Computed values

trigonal MgCdZnO₃ in P3m1, +1.5% [11̄00] uniaxial strain | PBE0 | theoretical electronic band gap: 3.2 eV
trigonal Cd₆SSe₂Te₃ in P3m1 | LAK | theoretical Eg (direct): 0.578 eV
tetragonal MoAlN₂ in P4/mmm | PBEsol | lowest ω_opt(Γ) (< 0 if imaginary): 194.9 cm⁻¹
tetragonal KBa₄P₃O in I4/mcm | r2SCAN+D3(BJ)-ATM | theoretical electronic band gap: 1.6 eV
rhombohedral ordered Ge₀.₉Si₀.₁ in R3m | PBE | cell volume per atom: 23 Å3/atom
tetragonal SrTiO₃ in P4mm | PBEsol | theoretical Eg (direct): 2.244 eV; vs observed: SrTiO3 (Pm-3m): smallest direct gap = 3.85 eV (spectroscopic ellipsometry at room temperature)
tetragonal Sr₃NiO₄F in I4/mcm | r2SCAN | magnetization M: 0.0 μB per atom
ThCr2Si2-type BaPd₂As₂ | PBEsol | formation energy from the elements: -0.8 eV atom⁻¹
tetragonal SrAg₂O₂ in I4₁/amd | r2SCAN (remark: without LO-TO splitting) | highest Γ-point phonon frequency: 538 cm⁻¹
tetragonal K₂SnCl₆ in P4/mnc | MACE-MPA-0+D3(BJ) (machine-learned potential) | formation energy from the elements: -1.7 eV atom⁻¹; vs observed: K2SnCl6 (Fm-3m): formation enthalpy = -1518 kJ/mol (single crystal, 298 K)
orthorhombic WVC₂ in Pmm2 | PBE | DOS within ~0.2 eV of EF: 0.750 states/eV per atom | mean Fermi speed: 2.914 10⁵ m/s
orthorhombic Sc₂InAlN₄ in Pmmm, +1.5% (001) biaxial strain | PBE | harmonic mean of the directional hole effective masses: 0.301 mₑ | strain energy: 6.490 meV atom⁻¹ | ⟨σ∥⟩ (tension positive): 6.247 GPa
tetragonal ordered Sc₀.₆In₀.₄N in I4/mmm | PBEsol | theoretical electronic band gap: 0.4 eV
hexagonal KSr₂AsBr₂ in P6̄m2 | PBEsol | B0: 25 GPa
tetragonal BaO2 in I4/mmm, +2% biaxial strain in the (110) plane | GLLB-SC | theoretical electronic band gap: 5.6 eV
monoclinic CdZn₃S₃Se in Pm | PBEsol+D3 | harmonic mean of the directional hole effective masses: 0.353 mₑ